DFT results

According to DFT (PBEsol), CuC2N3 (Pnma, No. 62) (-2% (001) biaxial strain) has an E_strain of 1.284 meV atom⁻¹ and a mean in-plane stress (negative in compression) of -0.535 GPa. At the HSE06+D3(BJ) level, C12H8AgN5O3 (C2, No. 5) (at 1.5 GPa) shows a calculated band gap E_g of 3.1 eV. According to hybrid DFT (HSE06), HgCs2Po2 (C2/m, No. 12) has a calculated band gap E_g of 1.5 eV. According to DFT (PBEsol), ScRuBi2O6 (P4/mmm, No. 123) has a density of electronic states g(E) within roughly 0.2 eV on either side of the Fermi level of 0.376 states/eV per atom, a DOS spin polarization near E_F of -23.90 % and a largest atomic spin magnetic moment of 0.825 Bohr magnetons. According to DFT (r2SCAN), CuMnSi2 (P21, No. 4) has a density of 6.286 g/cm³, a mean NN distance of 2.300 Å, a unit-cell edge length a of 4.485 Å, a b-axis lattice constant of 4.566 Å, a c-axis length of 4.506 Å and an angle β between the conventional lattice vectors a and c of 90.11 °. According to MEAM (force field), V3Co (Pm-3n) (-2% uniaxial strain along [001]) has an atomic volume of 13 Å³ per atom. At the r2SCAN+D3(BJ) level, C20H8S2 (P21/c, No. 14) (at 1.5 GPa) (remark: doubtful: two programs disagree under rVV10) shows a unit-cell edge length a of 9.480 Å, a b-axis lattice constant of 3.997 Å and a c-axis length of 17.08 Å. Measurements on C20H8S2 (P21/c) find a = 9.659, b = 4.373 Å (single crystal, 173 K, single-crystal X-ray diffraction, on the paper's own axes). According to DFT (PBEsol), ordered ZnS0.5Te0.5 (I-42d, No. 122) has a m_h* (harmonic average over directions) of 0.288 mₑ, a polycrystalline shear modulus in the Voigt-Reuss-Hill approximation of 28.74 GPa, an E_VRH of 74.80 GPa, an elastic stiffness coefficient c11 of 87.04 GPa and an elastic stiffness coefficient c12 of 49.67 GPa. At the DFT (r2SCAN) level, Sc3NiZn2 (P-3m1) (on the lattice of Sc3PtZn2) shows a mean NN distance of 2.844 Å and a mean distance d_avg of the 8 nearest atoms from the Ni site of 2.849 Å. According to DFT (PBEsol), Ni5Pd2Fe (I4/mmm, No. 139) has a magnetic moment of 0.8 Bohr magnetons per atom. At the PET-OMAD-S (machine-learned potential) level, Ru2BaGe2 (Fddd, No. 70) (+3% (010) biaxial strain) shows an E_strain of 19.27 meV atom⁻¹ and a mean in-plane stress (negative in compression) of 4.609 GPa. According to DFT (PBEsol), WIn6O12 (R-3, No. 148) (with the lattice vectors of Tl6WO12) has a conduction-band effective mass of 0.20 mₑ. At the DFT (PBEsol) level, Ti2Co4ZnAl (P4/mmm) shows a R at 589 nm of 55.86 %, a n(589 nm) of 4.778, an optical extinction coefficient at a wavelength of 589 nm of 3.148, a n(193 nm) of 1.300 and an optical extinction coefficient at a wavelength of 193 nm of 1.977. At the DFT (r2SCAN) level, ScHg2CuSe4 (Cm, No. 8) shows a conduction-band effective mass of 0.10 mₑ. At the MACE-MPA-0+D3(BJ) (machine-learned potential) level, C16H12N8S2 (P-1, No. 2) shows a formation energy per atom of 0.0 eV atom⁻¹. According to hybrid DFT (HSE06), orthorhombic SnWO4 has a calculated band gap E_g of 2.2 eV. Experiment gives it a band gap of 1.7 eV (α (orthorhombic), indirect, approximate).